In experiments on CdSe (P63mc), the bulk modulus is 53 GPa. SevenNet-l3i5 (machine-learned potential) predicts that zinc-blende cadmium selenide (F-43m, no. 216) has a bulk modulus of 45 GPa.

HSE06@PBE gives Sr2ZnMoO6 (Fm-3m) (-3% biaxial strain in the (110) plane, other dimensions held) a calculated smallest direct gap of 4.198 eV.

EAM (force field) gives rhombohedral NiAu (R-3m, no. 166) ((0001)-plane biaxial strain: -2%) a volume of 14.0 Å³ per atom.

Stillinger-Weber (force field) predicts that trigonal Zn6Se5Te (P3m1, no. 156) has a shear modulus (Hill average) of 31.01 GPa, a Young's modulus (Hill average) of 81.52 GPa, an elastic constant C11 of 133.9 GPa, an elastic constant C12 of 60.81 GPa, an elastic constant C13 of 44.48 GPa and an elastic constant C33 of 102.0 GPa.

Experiment gives BiPt (P63/mmc) a volume of 22.13 Å³/atom (diffraction). DFT-PBEsol gives NiAs-type BiPt (P63/mmc, no. 194) a volume of 22.6 Å³ per atom.

DFT-PBEsol gives Hf2WTi2C5 (R3m) (+1.5% uniaxial strain along [1-100]) a volume of 11.0 Å³ per atom.

SevenNet-l3i5 (machine-learned potential) gives rhombohedral MgZnSn2O6 (R3, no. 146) an energy of formation of -1.80 eV per atom.

DFT-PBE gives cubic Cs2IBr (Fm-3m, no. 225) (remark: without LO-TO splitting) a top optical phonon of 61 cm⁻¹.

PBE+D4 predicts that orthorhombic NaCuAlS3 (Imm2, no. 44) (remark: doubtful; without LO-TO splitting) has a top optical phonon of 408 cm⁻¹.

MACE-MPA-0 (machine-learned potential) gives rhombohedral PbSn (R-3m, no. 166) ((10-10)-plane biaxial strain: -1.5%) (remark: without LO-TO splitting) a top optical phonon of 83 cm⁻¹.

DFT-PBE gives monoclinic MnFe2Co (P2/m, no. 10) ((001)-plane biaxial strain: +1%) a net moment of 2.05 μB per atom.

DFT-r2SCAN predicts that rhombohedral MnFeTi2O6 (R3, no. 146) (external pressure of 3 GPa) has a largest spin moment on one atom of 3.966 μB.